First-principles data

We ran HSE12 on orthorhombic CsAuZnSe2 in Cmme and found that its calculated band gap is 3.05 eV.

We ran PBEsol+D3(BJ) on monoclinic ZnSiPSb in Cc (-0.75% equibiaxial strain in (001)) and found that its calculated band gap is 0.85 eV.

We ran PBEsol on trigonal CuAu2AgIn in P3m1 and found that its calculated band gap is 0.00 eV.

We ran SCAN on monoclinic Pb2ZnSe3 in Cc and found that its calculated band gap is 0.98 eV.

We ran GW (G₀W₀@HSE06) on NaAgCdGeSe4 in I-4 (+1% uniaxial strain along [100], other dimensions held) and found that its calculated band gap is 2.20 eV.

When monoclinic CaClI in C2/m (-1.5% strain applied along the [001] axis) is calculated with HSE06+D3, the calculated band gap is 5.38 eV.

We ran HSE12s on rhombohedral YSc3C2 in R-3m and found that its calculated band gap is 0.00 eV.

When Bi3O4Cl in P4/mmm is calculated with r²SCAN+D4, the calculated band gap is 1.28 eV. In experiments on Bi3O4Cl (C2/c), the band gap is 3.16 eV (powder, optical absorption edge).

When TiSiC2 in P63mc (-4.5% biaxial strain in the (10-10) plane) is calculated with r2SCAN, the calculated band gap is 1.17 eV.

When orthorhombic TiTaCo2Si2 in Amm2 is calculated with HSE06, the calculated band gap is 0.00 eV.

We ran B3PW91 on In5As2Sb3 in Imm2 and found that its calculated band gap is 0.20 eV. Experimentally, InAs0.4Sb0.6 (alloy, F-43m) has an optical gap of 0.1 eV (298 K, approximate composition of gap minimum; may be raised by Moss-Burstein shift, optical absorption).

We ran r2SCAN on Sn3Ge5 in R3m and found that its calculated band gap is 0.00 eV.

When orthorhombic In3GaAl2P6 in Pmm2 is calculated with HSE06, the calculated band gap is 2.26 eV.

When tetragonal germanium(IV) selenide in I4/mcm (same cell size and shape as PbSe2) is calculated with HSE06, the calculated band gap is 0.00 eV. In the lab, unstrained GeSe2 (amorphous) shows an optical gap of 2.25 eV.

When orthorhombic boron nitride in Fmm2 is calculated with HSE06, the calculated band gap is 4.68 eV. Experimentally, BN (phase not stated) has a band gap of 6.4 eV (300 K, indirect).

We ran PBEsol on rhombohedral Ca2CuO2Br in R-3m (same cell size and shape as Ca2CuO2Cl) and found that its calculated band gap is 2.70 eV.

We ran AM05 on MgVO3 in Cmcm (-1% uniaxial strain along [001]) and found that its calculated band gap is 0.67 eV.

We ran RS-DDH on monoclinic Sr2CaPbTe4 in P2/m (+1.5% strain applied along the [001] axis) and found that its calculated band gap is 2.87 eV.

When HfNb4 in C2/m is calculated with SG4, the calculated band gap is 0.00 eV.

When monoclinic Cd2MnI5Cl in Cm is calculated with HSE06, the calculated band gap is 3.06 eV.

We ran mBJ on tetragonal PNO in P-4 and found that its calculated band gap is 6.16 eV.

We ran HSE06 on 1:2 ordered perovskite barium calcium tantalate and found that its calculated band gap is 4.89 eV.

We ran HSE06 on tetragonal tungstia in P4/ncc (-2% equibiaxial strain in (001)) and found that its calculated band gap is 2.53 eV. When unstrained WO3 (phase not stated) is measured, the band gap is 2.7 eV (indirect, approximate).

We ran GAM on tetragonal ordered Ta0.5Nb0.5CoSi in P-4m2 and found that its calculated band gap is 0.98 eV.

We ran PBEsol on monoclinic ordered Cs0.5K0.5H2N in Pm and found that its calculated band gap is 1.81 eV.

We ran HISS on Hf2CS MAX phase and found that its calculated band gap is 0.00 eV.

We ran HSE06 on trigonal ordered Cd0.25Zn0.75S0.25Se0.75 in P3m1 and found that its calculated band gap is 1.89 eV.

When tetragonal BaZn2GeSn in I4mm is calculated with optPBE-vdW, the calculated band gap is 0.00 eV.

When Cd3ZnSe4 in I-42m is calculated with MS-B86bl, the calculated band gap is 0.96 eV.

When Hf2TiSnC4 in P3m1 is calculated with HSE06, the calculated band gap is 1.72 eV.

When orthorhombic SrFeCoSi2 in F222 is calculated with PBEsol+SOC, the calculated band gap is 0.00 eV.

We ran r²SCANh on trigonal CaAg2Te2 in P-3m1 and found that its calculated band gap is 1.99 eV.